ordered Sn<sub>0.25</sub>Si<sub>0.75</sub> in P3m1, no. 156, +1.6% (0001) biaxial strain; GFN1-xTB (tight binding); energy relative to the unstrained cell: 4.926 meV/atom; mean in-plane stress, positive in tension: 2.093 GPa
ordered BaZr<sub>0.5</sub>Ti<sub>0.5</sub>O<sub>3</sub> in Amm2, no. 38, sheared by +1.12% between the [010] and [100] axes; LDA; electron effective mass: 0.66 electron masses
hexagonal zinc sulphide, uniaxial strain ∥ [0001]: +2.25%, transverse dimensions constant; GW (G₀W₀@PBEsol); calculated smallest direct gap: 3.205 eV; vs experiment: unstrained ZnS (2H, P63mc): band gap = 3.91 eV (2 K, gap at Gamma)
CaMgMo<sub>2</sub>Se<sub>8</sub> in I-4, no. 82; PBEsol; volume: 25.3 Å³ per atom
CoPdNi in P3m1; r²SCAN; magnetic moment: 1.00 μB per atom
ordered Mg<sub>0.5</sub>Zn<sub>0.5</sub>O in P-4m2, no. 115, -0.8% (110) biaxial strain; r²SCAN; volume: 11.8 Å³ per atom
cubic BZO, +1.5% biaxial strain in (001), no Poisson relaxation; GW (G₀W₀@PBEsol); calculated band gap: 4.68 eV; vs experiment: unstrained BaZrO3 (perovskite, Pm-3m): band gap = 5.0 eV (powder, optical spectroscopy)
NaNbO<sub>3</sub> (sodium niobium oxide) in Amm2, no. 38; PBEsol; volume: 12.4 Å³ per atom; vs experiment: NaNbO3 (Pbcm): volume = 11.88 Å³/atom (diffraction)
α-molybdenum digermanide; PBE; density of states within about 0.4 eV of the Fermi level: 0.153 states/eV per atom
ordered Al<sub>0.5</sub>Ga<sub>0.5</sub>As<sub>0.5</sub>P<sub>0.5</sub> in Pmm2, no. 25, +1.2% (010) biaxial strain; HSE06@PBE; calculated smallest direct gap: 2.075 eV
B2 PdAl in Pm-3m, no. 221; revPBE (remark: without LO-TO splitting); highest zone-center phonon: 220 cm⁻¹
spinel tricobalt tetroxide; PBEsol (remark: not the ground state); formation energy: -1.06 eV per atom; vs experiment: formation enthalpy = -892 kJ/mol (298 K, thermochemical tables)
BaSr<sub>2</sub>Hf<sub>3</sub>O<sub>9</sub> in P4/mmm, no. 123; r²SCAN; electron effective mass: 0.48 electron masses
ordered Fe<sub>3</sub>Sn<sub>0.5</sub>Ge<sub>0.5</sub>C in P4/mmm, no. 123; PBE; density of states within about 0.2 eV of the Fermi level: 0.799 states/eV per atom
ThNi<sub>2</sub> in Fd-3m, no. 227; AM05 (remark: without LO-TO splitting); highest zone-center phonon: 252 cm⁻¹
MoGe in P2<sub>1</sub>3, no. 198, -1% (001) biaxial strain; r²SCAN; density of states within about 0.2 eV of the Fermi level: 0.692 states/eV per atom